First-principles data

* tetragonal Ba₂MoO₄ (I4/mmm): r2SCAN density 6.57 g/cc, energy above the convex hull of competing phases -18 meV/atom, cohesion energy 5.71 eV per atom, Fermi-level density of states 0.19 per eV per atom
* cubic Mg₇Bi (Fm3̄m): r2SCAN+rVV10 shear modulus μ 20 GPa, modulus of elasticity 52 GPa
* cubic La₃Bi (Pm3̄m): PBE calculated band gap 0.00 eV
* orthorhombic RaAg₂Cu₂(CN)₆ (Immm): r2SCAN net magnetic moment μ 0.00 μB/atom
* Sc2Ti5B8O2 (Immm): r2SCAN calculated band gap 0.00 eV
* rhombohedral ZnMnF₆ (R3̄): PBE formation energy -2.33 eV per atom
* tetragonal LaBiOS₂: vdW-DF-cx net magnetic moment μ 0.00 μB/atom
* tetragonal calcium tetraboride (CaB₄) (P4/mbm): PBE density 2.64 g/cc, cohesion energy 5.78 eV per atom, Fermi-level density of states 0.15 per eV per atom
* tetragonal CeRh₄B₄ (P4₂/nmc): r2SCAN formation energy -0.60 eV per atom
* K6Si2OS6 (P21/c): r2SCAN+rVV10 density 2.14 g/cc, energy above the convex hull of competing phases -5 meV/atom, cohesion energy 3.99 eV per atom
* rhombohedral NdCuO₂ (R3̄m), compare: mixture: LDA (remark: 4f levels left out) V_LDA 16.47 Å³/atom, E_f (LDA) -2.429 eV per atom [measured: volume 16.99 Å³/atom (diffraction)]
* KVSi2O6 (C2/c): r2SCAN+U site magnetic moment (max.) 1.57 Bohr magnetons, μ_0M_s 0.20 T, E(lowest non-FM order) − E(FM) 1 meV per magnetic atom
* tetragonal Ba₂Ca₂P₂O (I4/mmm): r2SCAN+rVV10 net magnetic moment μ 0.00 μB/atom
* rhombohedral BAsTe₃ (R3c): HSE06 calculated band gap 1.37 eV
* monoclinic CrP₂O₇ (C2): r2SCAN+rVV10 site magnetic moment (max.) 1.73 Bohr magnetons, μ_0M_s 0.22 T, abs((N_↑ − N_↓)/(N_↑ + N_↓)) at EF 100 %, E(lowest non-FM order) − E(FM) 9.6 meV per magnetic atom
* rhombohedral RbNdO₂ (R3̄m): r2SCAN formation energy -2.80 eV per atom